Simulation summary

ordered Ta2.5Nb2.5Mn [Pmm2, orthorhombic] (Pmm2 ordering, 41% unlike pairs) was studied in OFR2, where its computed electronic band gap equals 0.00 eV. PdAu4Ag3 [I4/mmm] (+2.4% biaxial strain in the (001) plane) was studied in optB88-vdW, where its computed electronic band gap equals 0.00 eV. KCu4S3 [P4/mmm] (-2% biaxial strain in the (001) plane) was studied in MS-PBEl, where its computed electronic band gap equals 0.00 eV. Experiment gives unstrained KCu4S3 (P4/mmm) a band gap of 0 eV (metallic, no gap). Within HSE06+D3, Bi5SbS4Te5 [P3m1, trigonal] (-1% biaxial strain parallel to (0001)) is found to have a computed electronic band gap of 0.53 eV. Within DFT-LDA, Pb5CdSn2Te8 [Cm] is found to have a computed electronic band gap of 0.50 eV. Within SOGGA11, Sn3Ge3Se5Te [P4mm, tetragonal] (-1.6% biaxial strain parallel to (001)) is found to have a computed electronic band gap of 0.00 eV. Ti3NbAl8 [Cm, monoclinic] (+1% [010] uniaxial strain) was studied in r2SCAN meta-GGA, where its computed electronic band gap equals 0.00 eV. CoPd5 [Cmmm, orthorhombic] (under 7.5 GPa) was studied in optB88-vdW+SOC, where its computed electronic band gap equals 0.00 eV. γ-TiCu [P4/nmm] was studied in HSE12s, where its computed electronic band gap equals 0.00 eV. Sn [Cmcm, orthorhombic] (+3% biaxial strain parallel to (001)) was studied in DFT (PBEsol) (remark: doubtful), where its computed electronic band gap equals 0.00 eV. In the lab, unstrained Sn (Fd-3m) shows a band gap of 0 eV (at an unstated temperature). Within HSE06+D3, C4H6I2N2Zn [Cmcm, orthorhombic] (under 4 GPa) is found to have a computed electronic band gap of 4.60 eV. GdNbO4 [C2/c, monoclinic] (+3% biaxial strain parallel to (001)) was studied in HSE06 hybrid DFT, where its computed electronic band gap equals 5.37 eV. Experimentally, GdNbO4 (C2/c) has an optical gap of 4.93 eV (from a fit that allows for excitons, at an unstated temperature, by diffuse reflectance, on a powder). Within DFT (PBEsol), Cs2IrF6 [Fm-3m, cubic] (+2% biaxial strain parallel to (111)) is found to have a computed electronic band gap of 0.00 eV. Within r²SCANh, ordered K2PtTe1.5Se0.5 [Cm, monoclinic] (-0.8% biaxial strain parallel to (100)) is found to have a computed electronic band gap of 1.61 eV. trirutile Ta2VO6 (-1% biaxial strain parallel to (100)) was studied in mBEEF (remark: not the ground state), where its computed electronic band gap equals 0.35 eV. Within HSE06 hybrid DFT, Ni4Au3 [I4/mmm] is found to have a computed electronic band gap of 0.00 eV. Within SG4, orthorhombic SnSe [Pnma, orthorhombic] (+4.5% [100]/[001] shear strain) is found to have a computed electronic band gap of 0.49 eV. Experimentally, unstrained SnSe (orthorhombic (GeS-type, Pnma)) has a band gap of 0.99 eV (single crystal, 20 K, x-polarised optical absorption). CSe2 [P42/mnm] was studied in GW (G₀W₀@HSE06), where its computed electronic band gap equals 4.53 eV. Within DFT (PBEsol), MgHfZnCd [Pmmm, orthorhombic] is found to have a computed electronic band gap of 0.00 eV. Within HSE06 hybrid DFT, LiIrF6 [R-3m] is found to have a computed electronic band gap of 1.73 eV. Within HSE06 hybrid DFT, VTaSiC3 [P3m1, trigonal] (+0.5% [1-100] uniaxial strain) is found to have a computed electronic band gap of 0.00 eV. Within r2SCAN meta-GGA, Tl2H4AsPO8 [C2, monoclinic] (keeping the Cs2H4AsPO8 lattice) is found to have a computed electronic band gap of 4.78 eV. Ni5Ge [C2/m, monoclinic] (+2% biaxial strain parallel to (100)) was studied in DFT (PBEsol), where its computed electronic band gap equals 0.00 eV. C2H6N10S2 [P-1] (at 6 GPa) was studied in HSE06+D3(BJ), where its computed electronic band gap equals 2.90 eV. Within r2SCAN meta-GGA, VW3N5 [Cm, monoclinic] (keeping the Nb3VN5 lattice) is found to have a computed electronic band gap of 0.00 eV. Mo2O2ICl7 [P1] (+1.5% biaxial strain in the (100) plane) was studied in HSE06 hybrid DFT, where its computed electronic band gap equals 1.30 eV. Ti6IrBi [Pm-3, cubic] was studied in vdW-DF-C09, where its computed electronic band gap equals 0.00 eV. InGa6N5As2 [R3m, rhombohedral] was studied in TASK, where its computed electronic band gap equals 0.00 eV. Pb2Sc2O5 [C2/m, monoclinic] was studied in DFT-LDA, where its computed electronic band gap equals 2.07 eV. Fe3Cu4 [R3] (+3% biaxial strain in the (10-10) plane) was studied in HSE06 hybrid DFT, where its computed electronic band gap equals 0.00 eV. Within r2SCAN meta-GGA, Pb2Cd3SeTe4 [I4mm, tetragonal] (under 6 GPa) is found to have a computed electronic band gap of 0.00 eV. Within rev-vdW-DF2, ordered GaTe0.5S0.5 [P-6m2, hexagonal] (P3m1 ordering, 0% unlike pairs) is found to have a computed electronic band gap of 0.46 eV.